Calculated properties

crystal; space group; system; theory; remark; result; experimental value
BaMg2Sb2; P-3m1; -; PBE0@PBE; -; calculated direct gap E_g,dir 2.651 eV; -
Ge7Si3; R3m; -; PBEsol; -; formation enthalpy 0.0 eV per atom; -
TiAlO3; R3c; under uniaxial strain of +3% in the [1-100] direction; PBEsol; -; average volume per atom 10 Å³/atom; -
ordered In0.5Al0.5As0.75Sb0.25; Pm; -; r2SCAN; -; K_0 61 GPa; -
BiSbSeTe2; R3m; -; PBE+D3; -; softest optical mode frequency at q = 0 (negative if unstable) 43.75 1/cm; -
sphalerite ZnSe; -; +1% (111) biaxial strain; PBE; -; "a 5.764 Å; density ρ 5.009 g/cm^3; mean nearest-neighbour (NN) spacing 2.486 Å; shortest Zn–neighbor distance in the first coordination shell 2.486 Å; maximum distance from Zn to its first-shell neighbors 2.499 Å; lattice strain perpendicular to the (111) planes -0.603 %"; "unstrained ZnSe (F-43m): density = 5.27 g/cm³ (Irtran 4); unstrained ZnSe (zinc blende, F-43m): a = 5.667 Å (300 K)"
Si2CGe; P3m1; -0.8% (11-20) biaxial strain; GFN1-xTB (tight binding); -; "D(E) averaged from about 0.2 eV below to about 0.2 eV above E_F 0.068 states/eV per atom; strain-induced change in total energy 1.653 meV/atom; average of the two in-plane principal stresses (tension taken as positive) -2.042 GPa"; -
Hf2SnPtS8; P2/m; [100] axis strained by -2.4%, remaining dimensions unchanged; PBE+D3(BJ); -; "m_h* (harmonic average over directions) 0.631 m0; strain-induced change in total energy 6.078 meV/atom; axial stress under uniaxial loading (tensile positive) -3.805 GPa"; -
KOs2S6; Fd-3m; -; PET-OMat-S (machine-learned potential); -; average volume per atom 25 Å³/atom; -
Mg4SnSiO8; F-43m; -; SevenNet-0 (machine-learned potential); -; "arithmetic mean of the Voigt and Reuss shear moduli 71.35 GPa; Hill Young's modulus E_H 183.6 GPa; C11 215.6 GPa; C12 107.7 GPa; C44 85.99 GPa; ν_VRH 0.287"; -
Ti; Fm-3m; -; GFN1-xTB (tight binding); -; Debye characteristic temperature from elastic data 482.6 K; Ti (phase not stated): Debye temperature = 420 K (low temperature limit)
cubic CdS; F-43m; at p = 1 GPa; HSE06; -; calculated band gap 2.2 eV; CdS (zincblende, F-43m) at ambient pressure: band gap = 2.4 eV (300 K, direct)
Ba2YInSe5; Cmc21; -0.5% biaxial strain in the (001) plane; r2SCAN; -; electron effective mass m* 0.25 m0; -
TaMoSe4; -; 2D slab, uniaxially strained in-plane by +2%, normal to a shortest lattice vector; LDA; -; calculated band gap 0.0 eV; -
MoP; P6_3/mmc; +3% (10-10) biaxial strain; WC; -; D(E) averaged from about 0.2 eV below to about 0.2 eV above E_F 0.454 states/eV per atom; -
ordered Sn0.25Si0.75; Pmn2_1; applied [010]–[100] shear of +1.8%; PBEsol; -; "strain-induced change in total energy 0.816 meV/atom; shearing stress (τ) 0.627 GPa"; -
Au3PTe4; I-42m; -; r2SCAN; -; "density ρ 7.935 g/cm^3; mean nearest-neighbour (NN) spacing 2.635 Å; a 6.217 Å; lattice constant c 12.26 Å; mean Au-site bond distance (CN = 4) 2.711 Å"; -
In3GaS6; R3; -3% biaxial strain in the (0001) plane; revTPSS; -; "m_h* (harmonic average over directions) 0.585 m0; strain-induced change in total energy 19.98 meV/atom; average of the two in-plane principal stresses (tension taken as positive) -4.984 GPa"; -
Ba2TiSnO6; P4/mmm; under uniaxial strain of +3% in the [110] direction; LAK; doubtful; electron effective mass m* 0.81 m0; -
cubic perovskite SrCoO3; Pm-3m; -2% biaxial strain in the (111) plane; PBEsol; -; average volume per atom 11 Å³/atom; unstrained SrCoO3 (Pm-3m): volume = 11.23 Å³/atom (diffraction)
half-Heusler ScNiSb; -; -; PBE; doubtful: the gap is so narrow that the bands may be inverted; electron effective mass m* 0.82 m0; -
ordered Hg0.125Zn0.875S0.75Se0.25; Cm; -; Stillinger-Weber (force field); -; average volume per atom 21 Å³/atom; -
AgPd6AuSn4; P-3m1; -; PET-MAD-S 1.6 (machine-learned potential); -; softest optical mode frequency at q = 0 (negative if unstable) 27.32 1/cm; -
MoGeSi; I4mm; -0.75% (001) biaxial strain; PBEsol; -; lattice strain perpendicular to the (001) planes 0.339 %; -
YMn3Nb3Ge6; P6mm; +1.6% (0001) biaxial strain; optB86b-vdW; -; "D(E) averaged from about 0.4 eV below to about 0.4 eV above E_F 0.519 states/eV per atom; electron spin polarization in an energy window around E_F 6.75 %; highest spin magnetic moment among all atomic sites 2.084 Bohr magnetons"; -
BaSrHgAs2; P3m1; -; PET-MAD-S 1.6 (machine-learned potential); -; average volume per atom 31 Å³/atom; -
HfMoN2; P4/mmm; lattice parameters set to TiMoN2 values; PBEsol; -; "D(E) averaged from about 0.2 eV below to about 0.2 eV above E_F 0.556 states/eV per atom; Fermi velocity averaged over the Fermi surface 5.558 10⁵ m/s"; -
H2CuSiO4; Pm; -; MACE-MPA-0 (machine-learned potential); -; average volume per atom 8 Å³/atom; H2CuSiO4 (R-3): volume = 9.92 Å³/atom (diffraction)
Al2NP; P-6m2; -; PBE+D3(BJ); -; formation enthalpy 0.2 eV per atom; -
PdTe2; P-3m1; under uniaxial strain of -1% in the [1-100] direction; r2SCAN; -; "D(E) averaged from about 0.2 eV below to about 0.2 eV above E_F 0.463 states/eV per atom; strain-induced change in total energy 0.639 meV/atom; axial stress under uniaxial loading (tensile positive) -0.807 GPa"; -
YGaAl2N4; P3m1; -; PBEsol; -; low-frequency dielectric constant 11; -
MoVSn2Se8; Pm; +0.8% (001) biaxial strain; rev-vdW-DF2; -; "a 8.899 Å; unit cell dimension b 3.572 Å; lattice constant c 8.850 Å; density ρ 6.001 g/cm^3; mean nearest-neighbour (NN) spacing 2.595 Å; shortest V–neighbor distance in the first coordination shell 2.449 Å"; -